When vanadium antimonide (V$_2$Sb) [Pmmn, no. 59] is calculated with DFT-r2SCAN, the formation energy per atom is -0.23 eV atom⁻¹. We ran r²SCAN+rVV10 on NaPrSe2 [R-3m] and found that its formation energy per atom is -1.95 eV atom⁻¹. As measured, CeSiO4 (I41/amd) has a formation enthalpy of -1972 kJ/mol (powder, 298 K, oxide melt solution calorimetry). We ran DFT-HSE06 on cerium(IV) orthosilicate [I4$_1$/amd, no. 141] and found that its formation energy per atom is -3.18 eV atom⁻¹. We ran DFT-r2SCAN on SnHgCuAgSe$_4$ [I-4, no. 82] and found that its formation energy per atom is -0.32 eV atom⁻¹.